sodium metaniobate (NaNbO₃) (R3c) was studied in PBE, where its volume equals 12.4 Å³ per atom. Measurements on it find a volume of 11.93 Å³/atom (84 K, diffraction).

the strontium tin phosphide SrSnP (P4/nmm) was studied in PET-OMAD-S (machine-learned potential), where its volume equals 27.7 Å³ per atom.

CoPt₂Ni intermetallic (Pmmm) was studied in EAM (force field), where its volume equals 12.8 Å³ per atom.

ordered Si₀.₅Ge₀.₂₅Sn₀.₂₅ (P3m1) was studied in SevenNet-l3i5 (machine-learned potential), where its volume equals 25.0 Å³ per atom.

the palladium platinum selenide Pd₅Pt₃Se₈ (P1) was studied in PBEsol, where its volume equals 19.5 Å³ per atom.

Within PBEsol, Ag₂CuSn intermetallic (Pmn2₁) is found to have a volume of 16.8 Å³ per atom.

Within PBE+D3(BJ), ordered InSe₀.₅S₀.₅ (C2/m) is found to have a volume of 24.3 Å³ per atom.

Within optB88-vdW, Ag₃Cu₂AuIn₂ intermetallic (Pmm2) is found to have a volume of 17.9 Å³ per atom.

Within LDA, ordered Sn₀.₇₅Ge₀.₂₅O₂ (I4̄2m) is found to have a volume of 10.6 Å³ per atom.

rock-salt scandium(III) nitride was studied in LDA, where its volume equals 10.9 Å³ per atom. Experiment gives ScN (Fm-3m) a volume of 11.39 Å³/atom (diffraction).

Within PET-OMAD-S (machine-learned potential), TaWMo₁₀ intermetallic (I4/mmm) is found to have a volume of 15.5 Å³ per atom.

Within rigid-ion Morse (force field), the scandium aluminum oxide ScAl₃O₆ (R3) is found to have a volume of 9.2 Å³ per atom.

Within PET-OMat-S+D3(BJ) (machine-learned potential), the zirconium tin sulfide ZrSnS₄ (P2/m) is found to have a volume of 22.3 Å³ per atom.

Within MACE-MPA-0 (machine-learned potential), ZnH2SeO5 (C2/c) is found to have a volume of 11.4 Å³ per atom.

Within PET-MAD-S 1.6 (machine-learned potential), MoVW₂ScHf (Cm) is found to have a volume of 17.7 Å³ per atom.

copper monoxide (CuO) (P4₂/mmc) was studied in PBE, where its volume equals 11.4 Å³ per atom. As measured, CuO (C2/c) has a volume of 10.11 Å³/atom (diffraction).

stannic selenide (SnSe₂) (Fd3̄m) was studied in PBE+D3(BJ), where its volume equals 27.0 Å³ per atom. Experimentally, SnSe2 (P-3m1) has a volume of 25.73 Å³/atom (diffraction).

Within Stillinger-Weber (force field), ordered Cd₀.₅Zn₀.₅Se (P3m1) is found to have a volume of 25.1 Å³ per atom.

ordered Cd₀.₂₅Hg₀.₇₅Te (P4̄3m) was studied in MACE-MPA-0 (machine-learned potential), where its volume equals 37.0 Å³ per atom.

HgSbTe₂ (P6̄m2) was studied in LDA, where its volume equals 34.9 Å³ per atom.

Within optB88-vdW, the strontium titanium ruthenium oxide Sr₃Ti₂RuO₉ (P3̄m1) is found to have a volume of 12.2 Å³ per atom.

Hg₅CdSeS₅ (Pm) was studied in Stillinger-Weber (force field), where its volume equals 25.5 Å³ per atom.

Within MACE-MPA-0 (machine-learned potential), L21 SnMnNi₂ is found to have a volume of 14.0 Å³ per atom. In experiments on SnMnNi2 (Fm-3m), the volume is 13.91 Å³/atom (diffraction).

Within PBEsol, InGa5Al2As8 (Pm) is found to have a volume of 23.4 Å³ per atom.